Computed values

Experiment gives Ba0.5Sr0.5TiO3 (alloy, Pm-3m) a smallest direct gap of 3.96 eV (film, optical transmittance). When ordered Ba0.5Sr0.5TiO3 in P4/mmm (using the BaSrHf2O6 cell parameters) is calculated with LDA+U, the calculated direct gap E_g,dir is 2.042 eV.